Relaxed structures from a DFT study of interstitial Co in WS2 (P63/mmc)

They can include metastable forms and reference structures, such as a clean host or a free molecule. Learned potentials proposed many of the starting structures, and made any amorphous part.

A periodic cell (CoS36W18, charge +1, atomic moments summing to 1.9 μB), relaxed in r2SCAN+rVV10 with forces of up to 0.27 eV/Å left:
55
Lattice="9.5115 0 0 4.7557 8.2372 0 0 0 12.4942" pbc="T T T"
Co 3.127 1.75 0.466
S 1.503 0.886 1.603
S 4.81 0.919 1.598
S 7.927 0.925 1.603
S 3.184 3.68 1.587
S 6.355 3.668 1.593
S 9.51 3.663 1.593
S 4.757 6.404 1.596
S 7.927 6.413 1.589
S 11.103 6.409 1.589
W 7.929 4.58 3.148
W 11.086 4.571 3.148
W 9.509 7.314 3.148
W 3.168 1.822 3.177
W 6.352 1.844 3.165
W 9.493 1.838 3.173
W 4.768 4.57 3.152
W 6.335 7.307 3.16
W 12.68 7.319 3.152
S 1.585 0.915 4.719
S 4.764 0.914 4.714
S 7.926 0.912 4.725
S 3.173 3.666 4.707
S 6.352 3.676 4.72
S 9.515 3.678 4.72
S 4.755 6.404 4.715
S 7.935 6.412 4.715
S 11.099 6.406 4.708
S 3.17 1.833 7.785
S 6.351 1.835 7.778
S 9.502 1.833 7.782
S 4.763 4.585 7.779
S 7.925 4.577 7.794
S 11.085 4.583 7.78
S 6.337 7.314 7.783
S 9.51 7.309 7.779
S 12.679 7.32 7.792
W 1.572 0.911 9.33
W 4.782 0.907 9.323
W 7.929 0.921 9.348
W 3.174 3.694 9.326
W 6.342 3.665 9.347
W 9.516 3.664 9.348
W 4.76 6.411 9.349
W 7.928 6.415 9.348
W 11.095 6.409 9.348
S 3.184 1.841 10.828
S 6.337 1.825 10.901
S 9.512 1.826 10.903
S 4.751 4.577 10.903
S 7.924 4.575 10.907
S 11.096 4.577 10.905
S 6.338 7.326 10.905
S 9.511 7.324 10.904
S 12.678 7.32 10.908
